Calculated properties

formula; space group; case; functional; result; experimental value
WAlO4; C2/m; -; DFT-r2SCAN; "lattice constant a 9.113 Å; lattice constant b 5.720 Å; lattice constant c 4.560 Å"; a = 9.069, b = 5.705, c = 4.541 Å (X-ray diffraction, on the paper's own axes)
Ta3RuSe8 (tantalum ruthenium selenide); Cm; Sb_{Se} (site 3 of 4), 1 in 16; r²SCAN+rVV10; "lattice constant a 6.765 Å; lattice constant b 26.16 Å; lattice constant c 3.459 Å; mean distance from the doped site to its 3 nearest neighbours 2.840 Å; change in volume per atom 1.920 %"; -
ZrPtGe; Pnma; -; DFT-r2SCAN; "lattice constant a 6.697 Å; lattice constant b 3.987 Å; lattice constant c 7.698 Å; density 11.60 g/cm³; mean distance to the nearest neighbour 2.617 Å; mean distance from Pt to its 12 nearest neighbours 2.886 Å"; a = 6.658, b = 3.975, c = 7.665 Å (powder XRD, on the paper's own axes)
PdGeS2Se; C2/m; -; r²SCAN+rVV10; "lattice constant a 14.32 Å; lattice constant b 3.503 Å; lattice constant c 9.363 Å; density 4.777 g/cm³; mean distance to the nearest neighbour 2.284 Å; β of the conventional cell 107.5 °"; -
Ag-Cu compound Ag5Cu; Amm2; -; DFT-r2SCAN; "lattice constant a 4.660 Å; lattice constant b 2.879 Å; lattice constant c 14.69 Å; density 10.16 g/cm³; mean distance to the nearest neighbour 2.786 Å; mean distance from Ag to its 12 nearest neighbours 2.860 Å"; -
Ba3Sb2O; Pbam; -; DFT-r2SCAN; "lattice constant a 12.54 Å; lattice constant b 12.80 Å; lattice constant c 5.117 Å"; a = 12.423, b = 12.63, c = 5.101 Å (293 K, diffraction, on the paper's own axes)
LaCu2Ga3; P6/mmm; Pb substituting for Ga, 1 in 18; DFT-r2SCAN; "lattice constant a 5.441 Å; lattice constant c 4.103 Å; mean distance from the doped site to its 8 nearest neighbours 2.843 Å; change in volume per atom 2.277 %"; -
Co7Ag5Cu2; P3m1; Cd substituting for Cu (site 2 of 2), 16.7% Cd; DFT-PBEsol; "lattice constant a 2.645 Å; lattice constant c 30.29 Å; mean distance from the doped site to its 12 nearest neighbours 2.694 Å; change in volume per atom 1.201 %"; -